When Sr2RuTaO6 [P4/mmm, tetragonal] is calculated with MACE-MPA-0 (machine-learned potential), the bulk modulus K is 159 GPa.

When Hf2TiO6 [Immm, orthorhombic] is calculated with DFT (PBEsol), the cell length a is 3.526 angstrom, the cell parameter along the b axis is 4.962 angstrom, the c lattice constant is 10.47 angstrom, the density ρ is 9.080 g cm⁻³, the average nearest-neighbor distance ⟨dNN⟩ is 2.113 angstrom and the shortest Ti–X distance (X in the first shell) is 2.091 angstrom.

We ran PBE+U on KMnAl10O17 [R3m, rhombohedral] and found that its magnetic moment per atom is 0.14 μB per atom.

We ran TPSS on TiNbAl2 [Pmmm, orthorhombic] and found that its electronic density of states near the Fermi level (within about 0.2 eV) is 0.638 states/eV per atom and its avg. Fermi velocity vF is 3.972 10⁵ m/s.

We ran GFN1-xTB (tight binding) on In2AsP [P-4m2, tetragonal] (+2% uniaxial strain along [001]) and found that its ΔE vs. the undeformed cell is 1.320 meV per atom and its tension-positive uniaxial stress is 0.780 GPa.

We ran DFT (r2SCAN) on Ga8P3As3Sb2 [Pm, monoclinic] and found that its atomic volume is 23.2 Å^3/atom.

We ran DFT (PBE) on a sheet of WMoO6 (-1.5% biaxial strain in its plane) (remark: doubtful) and found that its ΔE vs. the undeformed cell is 7.114 meV per atom.

We ran DFT (LDA) on 1T-SnSSe (P3m1 order with 50% unlike pairs) (remark: doubtful: it includes the strain energy of another functional's geometry) and found that its ΔE relative to the P3m1 ordered structure (40% unlike pairs) is 0.441 meV per atom.

When In2Au2O3Te3 [C2, monoclinic] is calculated with RPBE (remark: doubtful: it includes the strain energy of another functional's geometry), the ΔEf is -0.37 eV atom⁻¹.

We ran DFT (PBEsol) on MgCaZnO3 [P3m1, trigonal] (remark: without LO-TO splitting) and found that its highest phonon wavenumber at q = 0 (without LO–TO splitting) is 609 cm^-1.

When a two-dimensional (2D) nanosheet of CaCdCl4 (+3% uniaxial strain in its plane, at right angles to a shortest lattice vector) is calculated with DFT (PBE), the in-plane lateral strain is -0.756 %.

We ran DFT (LDA) on M-YTaO4 [C2/c, monoclinic] and found that its calculated bandgap energy is 3.84 eV. As measured, YTaO4 (C2/c) has an optical gap of 5.0 eV (single crystal, absorption edge from Tauc plots of polarized transmittance).

We ran rev-vdW-DF2 on PbBr2 [Cmce, orthorhombic] (+3% biaxial strain in the (001) plane) and found that its calculated min. direct gap is 2.456 eV. Experiment gives unstrained PbBr2 (Pnma) a band gap of 4.1 eV (8 K, two-photon excitation spectroscopy).

We ran PBE+D3(BJ) on WVS3Se [P3m1, trigonal] (+3% uniaxial strain along [11-20], other dimensions held) and found that its magnetic moment per atom is 0.14 μB per atom.

We ran PBE+D3(BJ) on In2Ga6Se5S3 [P3m1, trigonal] (at 1.5 GPa) and found that its change in cell volume is -4.213 %.

When Pb2TeS [R-3m, rhombohedral] (-1% uniaxial strain along [11-20]) is calculated with DFT (PBEsol), the cell length a is 4.353 angstrom, the c lattice constant is 21.39 angstrom, the density ρ is 8.201 g cm⁻³, the average nearest-neighbor distance ⟨dNN⟩ is 3.021 angstrom, the shortest Pb–X distance (X in the first shell) is 2.966 angstrom and the longest Pb bond length in the first coordination shell is 3.187 angstrom.